r2SCAN gives trigonal MoFe₃Au₃ZnSn in P3m1 an atomic volume of 16 Å^3/atom.
r2SCAN gives tetragonal barium sulphate in I-4 an atomic volume of 14 Å^3/atom. Experiment gives BaSO4 (Pnma) a volume of 14.46 Å³/atom (diffraction).
r2SCAN+rVV10 gives orthorhombic ZnP in Pbca (spin-unpolarized) an atomic volume of 17 Å^3/atom.
r2SCAN+rVV10 gives rhombohedral Y₆O₆Te₂ClF in R3m an atomic volume of 18 Å^3/atom.
HSE06 gives Ba2Co3O6(O2) in I-42m an atomic volume of 18 Å^3/atom.
PBEsol predicts that hexagonal HfTiMn₃SiH₃ in P6₃mc has an atomic volume of 10 Å^3/atom.
r2SCAN+rVV10 gives monoclinic AlMoO₃(PO₄) in P2₁ an atomic volume of 14 Å^3/atom.
r2SCAN+rVV10 gives Y3CuAs2O2 in Cmmm an atomic volume of 18 Å^3/atom.
r2SCAN predicts that triclinic U₃N₅ in P-1 has an atomic volume of 14 Å^3/atom.
r2SCAN+rVV10 gives triclinic MgNi₅As₄ in P-1 an atomic volume of 14 Å^3/atom.
r2SCAN+rVV10 gives triclinic SnMoSe₅ in P1 an atomic volume of 26 Å^3/atom.
r2SCAN+rVV10 gives orthorhombic Mg₂CoSe₃ in Pmmn an atomic volume of 20 Å^3/atom.
rev-vdW-DF2 predicts that triclinic AgNb₂Br₂F₁₂ in P-1 has an atomic volume of 17 Å^3/atom.
r2SCAN+U+rVV10 predicts that orthorhombic MnFeO₂(OH) in Pmmn has an atomic volume of 11 Å^3/atom.
r2SCAN+rVV10 predicts that monoclinic CrVTe₄ in P2₁/m has an atomic volume of 27 Å^3/atom.
r2SCAN+U predicts that orthorhombic Lu₂NiO₄ in Cccm has an atomic volume of 13 Å^3/atom.
r2SCAN predicts that rhombohedral AlTi₂N₃ in R3m has an atomic volume of 10 Å^3/atom.
r2SCAN+rVV10 gives orthorhombic LaSe₂F in Imma an atomic volume of 25 Å^3/atom.
r2SCAN predicts that hexagonal Au₂IrO₃ in P6/mmm has an atomic volume of 15 Å^3/atom.
HSE06 gives CoO in Cccm an atomic volume of 11 Å^3/atom. Experiment gives CoO (Fm-3m) a volume of 9.71 Å³/atom (diffraction).
r2SCAN+U predicts that orthorhombic MnCrBO₄ in Pnma has an atomic volume of 9 Å^3/atom.
r2SCAN+rVV10 gives monoclinic Ga₂SiS₅ in P2₁ an atomic volume of 21 Å^3/atom.
r2SCAN+rVV10 predicts that IrMoO5 in P21/c has an atomic volume of 11 Å^3/atom.
r2SCAN gives Er4Fe2NiCuC4 in P42/mmc an atomic volume of 15 Å^3/atom.
r2SCAN+rVV10 gives monoclinic Bi₂RuO₇ in P2₁ an atomic volume of 15 Å^3/atom.
r2SCAN+U gives monoclinic LiWO₃ in Cc an atomic volume of 10 Å^3/atom.
r2SCAN gives monoclinic PrScSiO₅ in C2/c an atomic volume of 13 Å^3/atom.
r2SCAN predicts that Sr2LaGaS5 in Ccce has an atomic volume of 24 Å^3/atom.
r2SCAN+rVV10 predicts that tetragonal Mn(NH₂)₂ in I-42d has an atomic volume of 9 Å^3/atom. As measured, Mn(NH2)2 (I41/acd) has a volume of 9.42 Å³/atom (diffraction).
r2SCAN gives triclinic Cu₄TaO₄ in P1 an atomic volume of 13 Å^3/atom.
r2SCAN predicts that orthorhombic Ca₂CuIn in Amm2 has an atomic volume of 26 Å^3/atom.
r2SCAN predicts that monoclinic PtAu₂O₅ in P2₁/c has an atomic volume of 13 Å^3/atom.